Calculated properties

When ScAl4P5 (I-4) is calculated with HISS, the calculated bandgap is 2.78 eV. When LiScTe2 (R-3m) is calculated with M06, the calculated bandgap is 1.92 eV. When InGaS₂ (P2₁/m, monoclinic) is calculated with PBEsol (remark: doubtful), the low-frequency dielectric constant is 15.4. We ran r2SCAN on VFe₃ (Pm3̄m, cubic) (+1% uniaxial deformation along [111], cell otherwise fixed) (remark: doubtful) and found that its nearest-neighbor distance averaged over all atoms is 2.568 Å, its shortest bond length from V to its first coordination sphere is 2.568 Å and its maximum distance from V to its first-shell neighbors is 2.585 Å. When Mg₄CdSSe₄ (Imm2, orthorhombic) is calculated with PBEsol (remark: without LO-TO splitting), the ω_max(Γ) is 348 cm^-1. We ran r2SCAN+D3(BJ)-ATM on HfGeO₄ (hafnium germanate) (I4₁/amd, tetragonal) and found that its low-frequency dielectric constant is 13.5. When BeCd₄S₅ (I4̄, tetragonal) (under an applied pressure of 1 GPa) is calculated with r2SCAN (remark: without LO-TO splitting), the ω_max(Γ) is 494 cm^-1. We ran r2SCAN on PbSi₃Ge₄ (R3m, rhombohedral) (-1.5% isotropic strain within the (0001) plane) and found that its volume per atom is 23.1 Å3/atom. We ran vdW-DF3-opt1 on MgHgSnPbP₄ (I4̄, tetragonal) and found that its calculated bandgap is 0.00 eV. We ran r2SCAN50 on MgMn2Hg2Te5 (Imm2) (remark: not the ground state) and found that its net spin moment is 1.00 μB/atom. When Hg₂PbSSe₂ (P3m1, trigonal) is calculated with HSE06, the calculated bandgap is 0.68 eV. When B3N2As (R32) (on the lattice of B3N2P) is calculated with SCAN0, the calculated bandgap is 2.89 eV. When AlLaPt (P4/nmm, tetragonal) is calculated with r2SCAN, the ρ is 9.013 g/cm^3, the nearest-neighbor distance averaged over all atoms is 2.805 Å, the lattice parameter along the a axis is 4.320 Å, the unit-cell edge length c is 7.128 Å and the mean distance d_avg of the 8 nearest atoms from the Al site is 2.829 Å. When vacancy-ordered double perovskite Rb2TeBr6 (Fm-3m) is calculated with HSE06, the calculated bandgap is 2.70 eV. Experimentally, it has an optical gap of 2.07 eV (powder, UV-visible absorption edge). When Sn₄Se₃S₃ (P2/m, monoclinic) is calculated with r2SCAN+rVV10, the formation energy per atom is -0.47 eV atom⁻¹. We ran PBEsol on PtIn₆ (P4/mmm, tetragonal) (remark: without LO-TO splitting) and found that its ω_max(Γ) is 148 cm^-1. We ran PBEsol on Y₄N₂Br₅Cl (Cm, monoclinic) and found that its hole effective mass (harmonic mean over directions) is 2.616 m0, its polycrystalline shear modulus in the Voigt-Reuss-Hill approximation is 13.05 GPa, its isotropic Young's modulus in the Voigt–Reuss–Hill (VRH) scheme is 31.97 GPa, its largest normal-mode wavenumber at the simulation cell's Brillouin-zone center is 589.0 cm^-1, its excess enthalpy over a mechanical mixture of C2/m Y₂NCl₃ and C2/m Y₂NBr₃ is -1.643 meV/atom and its Poisson's ratio (Voigt–Reuss–Hill average) is 0.224. When ZrRuPdGa (I4̄m2, tetragonal) is calculated with HSE06, the c13 is 157.8 GPa, the c33 is 253.6 GPa, the c44 is 85.83 GPa, the Poisson's ratio (Voigt–Reuss–Hill average) is 0.332, the polycrystalline longitudinal sound velocity is 5.378 km/s and the transverse elastic wave velocity in the polycrystal is 2.695 km/s. When Cd₂Hg₂ZnTe₅ (Imm2, orthorhombic) is calculated with PET-OMat-S (machine-learned potential), the formation energy per atom is -0.33 eV atom⁻¹. When Hf₂Au₃Li (P4mm, tetragonal) (with the lattice vectors of Hf₂Au₃Cu) is calculated with PBEsol, the density of states N(E) averaged over approximately EF ± 0.2 eV is 0.511 states/eV per atom, the ħω_p (directional average) is 2.873 eV, the in-plane Drude plasma frequency is 3.233 eV, the ħω_p,c is 1.965 eV, the mean ρ0 × λ over crystal directions is 25.00 10⁻¹⁶ Ω m² and the bulk resistivity × MFP, basal plane is 20.57 10⁻¹⁶ Ω m². When Mn₃Co₄Ge₂ (P3̄m1, trigonal) is calculated with PBEsol (remark: without LO-TO splitting), the ω_max(Γ) is 286 cm^-1. When LaCo₃Pd₂ (Cmmm, orthorhombic) (-3% [010] uniaxial strain) is calculated with r2SCAN, the net spin moment is 0.85 μB/atom. We ran AFQMC on BaSrCl₄ (R3̄m, rhombohedral) and found that its cohesive energy (E_coh) is 4.412 eV atom⁻¹. We ran LDA on Pd₂AuZn₃ (P4/mmm, tetragonal) (under an applied pressure of 10 GPa) and found that its volume per atom is 13.1 Å3/atom.